DFT results

Calculations on TaAl3 (P4/mmm) with PET-MAD-S 1.6 (machine-learned potential) yield a formation enthalpy of -0.12 eV/atom. Experimentally, TaAl3 (I4/mmm) has a formation enthalpy of -95.3 kJ/mol (298 K, Knudsen effusion mass spectrometry).
Calculations on PtTe (P63/mmc) with PBEsol yield a V/N of 21.4 Å³/atom. When it is measured, the volume is 19.93 Å³/atom (diffraction).
With r2SCAN, we obtain for the titanium tungsten nitride TiWN₂ (P6̄m2, no. 187) a DOS within ~0.2 eV of E_F of 0.155 states/eV per atom, a mean Fermi speed of 2.596 10⁵ m/s, an orientationally averaged unscreened plasma frequency of 1.691 eV, an in-plane Drude plasma frequency of 1.875 eV, an intraband plasma energy for polarisation parallel to the c axis of 1.246 eV and a direction-averaged ρλ of 50.25 10⁻¹⁶ Ω m².
With GFN1-xTB (tight binding), we obtain for BN (Fmm2, no. 42) a V/N of 9.3 Å³/atom. When BN (F-43m) is measured, the volume is 5.91 Å³/atom (diffraction).
Calculations on hexagonal close-packed Ti with r2SCAN yield a DOS within ~0.2 eV of E_F of 0.902 states/eV per atom, a mean Fermi speed of 3.017 10⁵ m/s, an orientationally averaged unscreened plasma frequency of 3.902 eV, an in-plane Drude plasma frequency of 3.836 eV, an intraband plasma energy for polarisation parallel to the c axis of 4.030 eV and a direction-averaged ρλ of 12.07 10⁻¹⁶ Ω m². Experiment gives it a plasma energy of 2.52 eV (Drude fit by eye to infrared optical constants).
With LDA, we obtain for the yttrium gallium nitride YGaN₂ (P4̄m2, no. 115) a hole effective mass m_h* harmonically averaged over directions of 1.330 m₀.
With PET-OMat-S (machine-learned potential), we obtain for intermetallic MoRuRhAl (P4mm, no. 99) a bulk elastic modulus of 226 GPa.
Calculations on TiAl3-type Ga₃Ta with PBEsol (remark: doubtful) yield a mean Fermi speed of 3.749 10⁵ m/s, an orientationally averaged unscreened plasma frequency of 2.622 eV, an intraband plasma energy for polarisation parallel to the c axis of 2.619 eV and an out-of-plane (c-axis) ρλ product of 32.52 10⁻¹⁶ Ω m².
Calculations on zinc-blende GaP (F-43m) with RPBE+SOC yield a V/N of 21.4 Å³/atom. In the lab, GaP (F-43m) shows a volume of 20.24 Å³/atom (diffraction).
With optB88-vdW, we obtain for the titanium germanide TiGe (P6₃/mmc, no. 194) a V/N of 21.5 Å³/atom.
Calculations on intermetallic NbVIr₆ (Fm3̄m, no. 225) with PET-OMAD-S (machine-learned potential) yield a bulk elastic modulus of 318 GPa.
Calculations on B1 MgO with PBEsol yield an elastic tensor component C44 of 144.2 GPa, an isotropic Poisson ratio (VRH) of 0.186, a longitudinal wave velocity of the polycrystalline aggregate of 9.528 km s⁻¹, a polycrystalline shear wave velocity of 5.915 km s⁻¹ and a Debye temperature Θ_D from the average sound velocity of 920.9 K. Measurements on MgO (Fm-3m) find a C44 of 148 GPa (periclase, single crystal, 298 K), a Poisson's ratio of 0.175 (cubic, 293 K, polycrystal average from single-crystal data), a longitudinal speed of sound of 9.7 km/s (periclase, 298 K, VRH aggregate from single-crystal moduli), a transverse speed of sound of 6.04 km/s (isotropic average) and a Debye temperature of 945 K (300 K, from elastic constants).
With r2SCAN, we obtain for tetragonal SrC₂ (I4/mmm, no. 139) (-2% uniaxial strain along [110]) an average lateral strain of 0.257 %.
Calculations on rock-salt CaO with r2SCAN yield a theoretical bandgap of 4.19 eV. Experimentally, it has a band gap of 6.9 eV (rocksalt).
Calculations on Ta3TiC2 (P3m1) with r2SCAN yield a V/N of 13.6 Å³/atom.
Calculations on intermetallic Cd₃Pb (Pm3̄m, no. 221) with PBEsol (remark: doubtful) yield a DOS within ~0.4 eV of E_F of 0.403 states/eV per atom.
Calculations on Sc3AlN4 (I4/mmm) (-1% biaxial strain in the (001) plane) with PBEsol yield a lattice constant a of 4.360 Å, a c lattice constant of 8.747 Å, a ρ of 4.352 g/cc, an average nearest-neighbour interatomic distance of 2.153 Å, a shortest center-to-vertex distance in the N coordination polyhedron of 2.107 Å and a longest N–neighbour distance in the first coordination sphere of 2.267 Å.
Calculations on YTlTe2 (R-3m) with PET-OMAD-S (machine-learned potential) (remark: without LO-TO splitting) yield a highest-frequency Γ mode without LO–TO splitting of 176 cm^-1.
Calculations on bcc Mo (-1.6% biaxial strain in the (001) plane) with PW91 yield a V/N of 15.5 Å³/atom. When unstrained Mo (Im-3m) is measured, the volume is 15.57 Å³/atom (diffraction).
With PBE, we obtain for intermetallic NiRuAl₂ (Fm3̄m, no. 225) a DOS within ~0.4 eV of E_F of 0.379 states/eV per atom, a modulus of rigidity (Hill average) of 84.96 GPa, a VRH-averaged elastic modulus E of 220.4 GPa, a Γ-point frequency of the computational cell's topmost phonon branch of 333.1 cm^-1, an isotropic Poisson ratio (VRH) of 0.297 and a longitudinal wave velocity of the polycrystalline aggregate of 6.522 km s⁻¹.
With PBE, we obtain for NaCl-type CaSe a V/N of 26.7 Å³/atom.
With PBEsol, we obtain for the zirconium tantalum carbide ZrTa₂C₃ (P3̄m1, no. 164) a ρ(300 K) of 17.1 μΩ-cm.
Calculations on AlBP₂ (R3m, no. 160) (+1.6% uniaxial strain along [0001]) with PBEsol yield a polycrystalline shear wave velocity of 5.285 km s⁻¹ and a Debye temperature Θ_D from the average sound velocity of 691.1 K.
With MACE-MPA-0 (machine-learned potential), we obtain for AlInNSb (R3m, no. 160) a formation enthalpy of -0.07 eV/atom.